First-principles data

ZrCl₄ (zirconium chloride) [No. 13], at 6 GPa; r2SCAN+D3(BJ); a: 5.861 Å; lattice parameter b: 6.780 Å; c lattice constant: 5.912 Å; mass density: 3.487 g/cc; average nearest-neighbour interatomic distance: 2.366 Å; minimum first-shell distance around Zr: 2.301 Å [lab value: ZrCl4 (P2/c): a = 6.361, b = 7.407, c = 6.256 Å (X-ray diffraction, on the paper's own axes); ZrCl4 (monoclinic, P2/c) at ambient pressure: density 2.803 g/cm³ (288 K)]